DFT results

[r²SCAN] monoclinic Cs₃CuFeO₄ in #15: calculated density = 5.22 g cm⁻³, cohesive energy (E_coh) = 3.85 eV per atom
[r²SCAN] orthorhombic CrWN₂ in #63: calculated bandgap = 0.00 eV
[r²SCAN] monoclinic BaTi(PO₄)₂ in #12: calculated density = 3.74 g cm⁻³, decomposition energy (negative if stable) = -46 meV per atom, cohesive energy (E_coh) = 5.99 eV per atom
[r²SCAN] monoclinic LiZn₂BO₄ in #7: calculated density = 4.72 g cm⁻³, decomposition energy (negative if stable) = 21 meV per atom, cohesive energy (E_coh) = 4.84 eV per atom
[r²SCAN] monoclinic TcSb₂O₅ in #12: calculated density = 5.40 g cm⁻³, decomposition energy (negative if stable) = 114 meV per atom, cohesive energy (E_coh) = 4.58 eV per atom
[GGA-PBE] orthorhombic Ta₃Fe₂OsSb₃ in #44: atomic volume = 18.5 Å³ per atom
[r²SCAN] epsilon-Bi₂O₃: atomic volume = 18.2 Å³ per atom; vs experimental value: volume = 17.62 Å³/atom (293 K, diffraction)
[GGA-PBE] rhombohedral Bi₂Ge₂Sb₂Te₅ in #166: ΔEf = -0.12 eV per atom
[r²SCAN] tetragonal ZrCd in #129: net magnetic moment μ = 0.00 Bohr magnetons per atom
[HSE] RbAu2Se2 in C2/m: calculated bandgap = 1.93 eV
[r²SCAN] tetragonal LaOsGe₃ in #107: bulk modulus = 108 GPa
[r2SCAN+rVV10] tetragonal Gd₂Cu₄GeSi₃ in #123 (remark: the magnetic order is undecided): net magnetic moment μ = 0.00 Bohr magnetons per atom